{"formula": "cubic PbS2 (lead(IV) sulfide)", "sg": "Fd-3m", "xc": "DFT (r2SCAN)", "cell volume per atom [Å^3/atom]": 26}
{"formula": "trigonal CuGaSe2 (copper gallium selenide)", "sg": "P3m1", "xc": "PET-OMat-S (machine-learned potential)", "cell volume per atom [Å^3/atom]": 23, "observed": "CuGaSe2 (I-42d): volume = 21.76 Å³/atom (293 K, diffraction)"}
{"formula": "tetragonal IrRh4Al5", "sg": "P4/m", "xc": "DFT (r2SCAN)", "cell volume per atom [Å^3/atom]": 13}
{"formula": "monoclinic PtTe5", "sg": "P2/m", "xc": "HISS", "cell volume per atom [Å^3/atom]": 30}
{"formula": "monoclinic ordered ZnS0.25Se0.75", "sg": "Cm", "xc": "PBE0+SOC", "cell volume per atom [Å^3/atom]": 22}
{"formula": "cubic Li2TiTeO6", "sg": "Fm-3m", "xc": "mBEEF", "cell volume per atom [Å^3/atom]": 11}
{"formula": "cubic RuAg", "sg": "Pm-3m", "xc": "DFT (r2SCAN)", "cell volume per atom [Å^3/atom]": 15}
{"formula": "tetragonal IrB (iridium monoboride)", "sg": "P4/nmm", "xc": "DFT (r2SCAN)", "cell volume per atom [Å^3/atom]": 11}
{"formula": "cubic CaMg3", "sg": "Fm-3m", "xc": "MS-B86bl", "cell volume per atom [Å^3/atom]": 27}
{"formula": "tetragonal SrScNiAs2", "sg": "I-4m2", "xc": "PET-OMat-S (machine-learned potential)", "cell volume per atom [Å^3/atom]": 22}
{"formula": "tetragonal NaCoO2 (sodium cobalt oxide)", "sg": "P4/nmm", "xc": "MACE-MPA-0+D3(BJ) (machine-learned potential)", "remark": "not the ground state", "cell volume per atom [Å^3/atom]": 12}
{"formula": "monoclinic ordered Ga0.2Al0.8Sb", "sg": "Cm", "xc": "PET-OMat-S+D3(BJ) (machine-learned potential)", "cell volume per atom [Å^3/atom]": 29}